Calculated properties

r2SCAN meta-GGA gives K2ZnHfSeS3 in No. 8 a G of 23 GPa and a Young's modulus (Y) of 60 GPa.
r2SCAN meta-GGA gives TmMg2 in No. 129 a mass density of 4.79 g/cm³.
r2SCAN meta-GGA predicts that Ba2PbTiO6 in No. 8 has a mass density of 7.29 g/cm³, an E_hull (compound itself excluded from the hull) of 18 meV atom⁻¹ and a cohesive energy (E_coh) of 5.51 eV per atom.
HSE06 hybrid DFT gives TlLuCl6 in No. 148 a theoretical electronic band gap of 3.13 eV.
r2SCAN meta-GGA predicts that anti-CdI2-type Ti2O in P-3m1 has a formation enthalpy of -1.98 eV per atom.
r2SCAN meta-GGA predicts that Sr2Zr3O8 in No. 12 has a G of 49 GPa and a Young's modulus (Y) of 129 GPa.
r2SCAN meta-GGA gives BaAl2Ge2 in No. 164 a cell volume per atom of 24.8 A^3/atom. As measured, BaAl2Ge2 (I4/mmm) has a volume of 23.56 Å³/atom (diffraction).
r2SCAN+rVV10 gives a Mg4ON2(1 0 0) slab in No. 227 a valence band maximum below the vacuum level of 3.96 eV.
r2SCAN meta-GGA gives a NdGaN2(1 0 1) slab in No. 122 an E_surf of 1.29 J/m^2.
r2SCAN (on a learned potential's structures, which DFT didn't relax again where its forces were small, with any size correction from that potential's own relaxations) gives PrPaO4 in No. 12 a hydrogen interstitial migration energy for three-dimensional diffusion of 0.41 eV.
r2SCAN meta-GGA predicts that Mg3Se2S in No. 9 has an ε∞ (r2SCAN) of 4.10.
r2SCAN meta-GGA gives a Zr6Ni7Sn6(1 0 0) slab in No. 115 (no spin) an E_surf of 1.90 J/m^2.